Formula	Symmetry	Case	Method	Result	observed
Ti₄NiAl₅	P4/mmm	-	PET-OMat-S (machine-learned potential)	incompressibility 116 GPa	-
AgBSi₄N₄	P4̄3m	-	HSE06 hybrid DFT	electron effective mass m* 0.55 m0	-
MgHg5S3Te3	P3m1	-	DFT (PBEsol)	calculated bandgap energy 0.0 eV	-
LiAlSiGeO₆	P2	-0.5% (010) biaxial strain	TASK	calculated bandgap energy 7.0 eV	-
NbRh₂Cu₃Al₂	P3m1	-	DFT-LDA	calculated bandgap energy 0.0 eV	-
CrCu₅	Cmmm	-	DFT-LDA	DOS within ~0.2 eV of E_F 0.516 states/eV per atom; spin polarisation near the Fermi level 6.19 %; highest spin moment of any atom 2.740 Bohr magnetons	-
ZnMg₅Se₄Te₂	P3m1	-	EV93	mean clamped-ion dielectric constant 4.941; orientationally averaged refractive index in the long-wavelength limit 2.223	-
zircon-type LuVO4	I41/amd	-0.5% uniaxial strain along [110]	r2SCAN meta-GGA	calculated direct band gap 3.287 eV	unstrained LuVO4 (I41/amd): band gap = 3.79 eV (normal-incidence reflectance maximum)
SrAu2GaAl	I-4m2	-	BLYP	DOS within ~0.2 eV of E_F 0.491 states/eV per atom	-
La2YO2	I4/mmm	-	HSE06 hybrid DFT	enthalpy of formation -2.2 eV per atom	-
HgZn3S2Se2	R3m	-	LMBJ	direction-averaged hole mass m_h (harmonic mean) 0.510 m0	-
CuHgAlSe₃	Cm	-	SG4	calculated bandgap energy 0.0 eV	-